First-principles data

We ran the RPA on formation and cohesion (on PBEsol's orbitals) on RuOsIrBe [#99] and found that its RPA formation energy is -0.17 eV atom⁻¹. Experimentally, PdH (Fm-3m) has a cohesive energy of 3.29 eV per atom. When palladium monohydride (PdH) [#225] is calculated with the RPA on formation and cohesion (on PBEsol's orbitals), the RPA formation energy is 0.00 eV atom⁻¹ and the RPA cohesive energy is 2.94 eV atom⁻¹. We ran the RPA on formation and cohesion (on PBE's orbitals) on CaNiH₃ [#221] and found that its RPA formation energy is -0.39 eV atom⁻¹ and its RPA cohesive energy is 2.89 eV atom⁻¹. Measurements on NiSi (Pnma) find a formation enthalpy of -86.3 kJ/mol. We ran the RPA on formation and cohesion (on PBE's orbitals) on nickel monosilicide (NiSi) [#59] and found that its RPA formation energy is -0.35 eV atom⁻¹ and its RPA cohesive energy is 4.53 eV atom⁻¹.